Calculated properties

Compound, Symmetry, Case, Functional, Remark, Result, measured
wurtzite ZnSe, P63mc, -, PBE0@PBE, -, calculated minimum direct band gap 3.207 eV, "band gap = 2.79 eV (wurtzite, 300 K, direct)"
AuGa2, Fm-3m, -, PBE+D3, -, heat of formation -0.25 eV atom⁻¹, -
Cu3AgO2, "R-3m, rhombohedral", -, PBEsol, -, mass density 6.643 g/cm³; mean distance to the closest neighbouring atom 1.887 Å; average distance between Cu and its 2 nearest neighbours 1.826 Å; average distance between Ag and its 2 nearest neighbours 2.192 Å, -
zinc-blende BP, F-43m, -, LDA, -, V/N 11.3 Å3/atom, volume = 11.68 Å³/atom (diffraction)
ordered In0.75Al0.25P, "P3m1, trigonal", -, GW (G₀W₀@PBE), -, calculated band gap Eg 1.76 eV, "In0.75Al0.25P (alloy, P63mc): band gap = 2.05 eV (nanostructure, 300 K, cathodoluminescence)"
antifluorite Na2Se, Fm-3m, +0.5% biaxial strain in the (111) plane, PBE+D3(BJ), -, V/N 25.2 Å3/atom, unstrained Na2Se (Fm-3m): volume = 26.31 Å³/atom (diffraction)
zinc-blende Si0.5Ge0.5, "F-43m, cubic", "+1% biaxial strain in the (001) plane, other dimensions held", BLYP, doubtful, electron effective mass 0.03 m0, -
blue gold (AuIn2), -, -, WC, -, DOS within ~0.2 eV of EF 0.349 states/eV per atom; Fermi velocity averaged over the Fermi surface 11.36 10⁵ m/s, -
Ca2AsCl, "R-3m, rhombohedral", -, PBEsol+D3, -, Debye temperature from elastic constants 312.9 K, -
W2NbC3, "P-6m2, hexagonal", -, r²SCAN, -, ρ(300 K) 26.0 μΩ·cm, -
ordered Cd0.5Zn0.5Se, "R3m, rhombohedral", -, PBEsol, -, heat of formation -0.59 eV atom⁻¹, -
ScInN2, R3m, -, PBE, -, lowest zone-center optical phonon frequency (negative if imaginary) 108.5 cm^-1, -
AgMo3, Pm-3m, on the lattice of AgAl3, PBEsol, -, mean distance to the closest neighbouring atom 2.852 Å; mean distance between the molybdenum site and the 12 closest atoms 2.852 Å, -
Si2CSn, "Fmm2, orthorhombic", -1% uniaxial strain along [001], PET-OMat-S (machine-learned potential), -, V/N 18.8 Å3/atom, -
NbMoSiC, P-6m2, -, r²SCAN, -, V/N 13.3 Å3/atom, -
ordered In0.5Ga0.5N, "P-4m2, tetragonal", -, PBEsol, -, V/N 13.3 Å3/atom, -
B32 LiAl, -, at 10 GPa, LDA, -, calculated band gap Eg 0.00 eV, "LiAl (NaTl type, Fd-3m) at ambient pressure: band gap = 0 eV (metallic, no gap)"
half-Heusler ScPtSb, -, -, r²SCAN, -, calculated band gap Eg 0.76 eV, -
BeSnS2, P3m1, -, HSE06, -, calculated band gap Eg 1.15 eV, -
ordered LiI0.75Cl0.25, "Pm-3m, cubic", -, PBEsol, doubtful, hole conductivity effective mass (directional harmonic mean) 0.867 m0, -
L12 ZrAl3, "Pm-3m, cubic", -, optB88-vdW, -, DOS within ~0.2 eV of EF 0.459 states/eV per atom; Fermi velocity averaged over the Fermi surface 6.955 10⁵ m/s, -
CuZn2O3, "I4/mmm, tetragonal", -, PBEsol, -, spin polarization around the Fermi energy -14.83 %, -
SrGaSnH, "P3m1, trigonal", -, PBE, -, V/N 22.6 Å3/atom, volume = 22.59 Å³/atom (diffraction)
GaB2N2P, I-4m2, +3.6% biaxial strain in the (001) plane, PBE, -, hole conductivity effective mass (directional harmonic mean) 0.365 m0, -
hcp La, -, -, r²SCAN, doubtful, DOS within ~0.2 eV of EF 1.784 states/eV per atom; Fermi velocity averaged over the Fermi surface 3.058 10⁵ m/s, -
rock-salt BaS, "Fm-3m, cubic", -, GW (G₀W₀@PBEsol), -, calculated band gap Eg 3.40 eV, band gap = 3.8 eV (rock salt)
P-Ti3AlC, -, -1.5% biaxial strain in the (001) plane, r²SCAN+rVV10, -, V/N 14.1 Å3/atom, -
GaN, -, -, PBE+rVV10L, -, calculated minimum direct band gap 1.730 eV, "band gap = 3.4 eV (wurtzite, at Γ)"
C, "R-3m, rhombohedral", -1.2% biaxial strain in the (0001) plane, rev-vdW-DF2, -, out-of-plane strain normal to (0001) -0.312 %, -
ZnO, "F-43m, cubic", at 6 GPa, PBEsol, doubtful, average linear thermal expansion coefficient at 300 K 1.007 ppm/K, ZnO (P63mc) at ambient pressure: linear thermal expansion coefficient = 4 10⁻⁶/K (average coefficient)
HfZrCO, "P3m1, trigonal", on the lattice of HfZrCN, PBEsol, -, DOS within ~0.2 eV of EF 0.233 states/eV per atom; Fermi velocity averaged over the Fermi surface 4.397 10⁵ m/s; direction-averaged ωp 3.305 eV; basal-plane Drude plasma energy ħω_p 2.668 eV; Drude ħω_p (c-axis component) 4.306 eV; ⟨ρλ⟩ (orientational average) 21.46 10⁻¹⁶ Ω m², -
Pt, Fm-3m, -, LDA, -, DOS within ~0.2 eV of EF 1.750 states/eV per atom; Fermi velocity averaged over the Fermi surface 4.466 10⁵ m/s; direction-averaged ωp 9.121 eV; ⟨ρλ⟩ (orientational average) 3.344 10⁻¹⁶ Ω m², plasma energy = 5.1 eV